Simulation summary

We ran DFT-r2SCAN on MoNbN2 (R-3m) (at 6 GPa) and found that its average volume per atom is 10.3 Å^3/atom.
When TaP (I41md) (+3% biaxial strain in the (100) plane) is calculated with SCAN, the average volume per atom is 16.1 Å^3/atom.
When InGa5Sb3As3 (Pmm2) is calculated with MS1, the average volume per atom is 26.9 Å^3/atom.
We ran PET-OMat-S+D3(BJ) (machine-learned potential) on ZnCl2 (Pnnm) and found that its average volume per atom is 20.7 Å^3/atom. When ZnCl2 (P21/c) is measured, the volume is 25.33 Å³/atom (diffraction).
When ε-niobium(III) nitride (at 6 GPa) is calculated with PET-OMat-S (machine-learned potential), the average volume per atom is 10.9 Å^3/atom. In the lab, NbN (Fm-3m) at ambient pressure shows a volume of 10.52 Å³/atom (diffraction).
When MgC2 (magnesium dicarbide) (P42/mnm) is calculated with DFT-PBEsol, the average volume per atom is 12.6 Å^3/atom.
We ran r²SCAN+D3(BJ) on C12H8O4S4 (C2221) ((001) in-plane biaxial strain of -2.4%) and found that its average volume per atom is 10.4 Å^3/atom. Experiment gives unstrained C12H8O4S4 (C2221) a volume of 11.22 Å³/atom (293 K, diffraction).
When NiV2Ta3 (Cmmm) is calculated with DFT-r2SCAN, the average volume per atom is 15.2 Å^3/atom.
We ran MACE-MPA-0 (machine-learned potential) on Mg2Zn2S3Se (Cmm2) and found that its average volume per atom is 22.6 Å^3/atom.
When Sb2Te3 (P-3m1) (+1% uniaxial strain along [1-100]) is calculated with SCAN+rVV10, the average volume per atom is 33.4 Å^3/atom. In the lab, unstrained Sb2Te3 (R-3m) shows a volume of 31.24 Å³/atom (diffraction).
When HfPr2N2S2 (I4/mmm) is calculated with DFT-PBEsol, the average volume per atom is 17.5 Å^3/atom.
We ran DFT-PBEsol on AgBaSb (P-6m2) and found that its average volume per atom is 30.5 Å^3/atom. Measurements on AgBaSb (P63/mmc) find a volume of 30.99 Å³/atom (diffraction).
When PbZn2Se2Te (Immm) is calculated with DFT-PBEsol, the average volume per atom is 23.5 Å^3/atom.
When MgPb3Sn2Se6 (P3m1) is calculated with DFT (LDA), the average volume per atom is 25.5 Å^3/atom.
We ran DFT-r2SCAN on rock-salt YS (Fm-3m) and found that its average volume per atom is 21.1 Å^3/atom. As measured, it has a volume of 20.65 Å³/atom (diffraction).
We ran DFT-PBEsol on Mn5Co6In (Cmmm) and found that its average volume per atom is 11.6 Å^3/atom.
We ran DFT-r2SCAN on Ru2La3Ge3 (C2/m) and found that its average volume per atom is 23.6 Å^3/atom.
When AlMnRuZr (F-43m) (uniaxial strain ∥ [001]: +1.6%) is calculated with DFT (LDA), the average volume per atom is 14.4 Å^3/atom.
We ran r²SCAN+D3(BJ) on W2NbS2Se4 (P3m1) and found that its average volume per atom is 20.6 Å^3/atom.
We ran PET-OMat-S (machine-learned potential) on Au2Yb (Fd-3m) and found that its average volume per atom is 20.7 Å^3/atom. Experimentally, Au2Yb (I4/mmm) has a volume of 19.54 Å³/atom (diffraction).
We ran DFT-r2SCAN on Pt18Fe4CrV (I4/mmm) ((001) in-plane biaxial strain of -1.6%) (remark: not the ground state) and found that its average volume per atom is 14.5 Å^3/atom.
We ran PET-OMat-S (machine-learned potential) on CuHgGe2P3As (P1) and found that its average volume per atom is 21.7 Å^3/atom.
We ran HSE06+D3(BJ) on C5H5Br2N (Pca21) (at 3 GPa) and found that its average volume per atom is 11.2 Å^3/atom. Experimentally, C5H5Br2N (Pca21) at ambient pressure has a volume of 13.58 Å³/atom (297 K, diffraction).
When ordered In0.25Al0.75As0.875Sb0.125 (P3m1) is calculated with DFT-PBEsol, the average volume per atom is 24.9 Å^3/atom.
When Sn2Mn3S3Se2 (R3m) is calculated with DFT-PBEsol, the average volume per atom is 25.2 Å^3/atom.
When ordered In0.5Ga0.5BN2 (P1) is calculated with DFT-PBEsol, the average volume per atom is 9.2 Å^3/atom.
We ran DFT-PBEsol on CdGaPSe (R3m) and found that its average volume per atom is 23.7 Å^3/atom.
When CuNi2 (P2/m) is calculated with DFT-PBEsol, the average volume per atom is 10.7 Å^3/atom.
We ran DFT-PBEsol on CdBa2SeO6 (Fm-3m) and found that its average volume per atom is 13.5 Å^3/atom.
We ran optPBE-vdW on ScV2 (P6/mmm) and found that its average volume per atom is 16.5 Å^3/atom.
We ran PET-MAD-S 1.6 (machine-learned potential) on GaAuK2F6 (C2/m) and found that its average volume per atom is 18.2 Å^3/atom.
We ran DFT-PBEsol on TlHgCsCl6 (P312) (uniaxial strain ∥ [11-20]: +3%) and found that its average volume per atom is 34.4 Å^3/atom.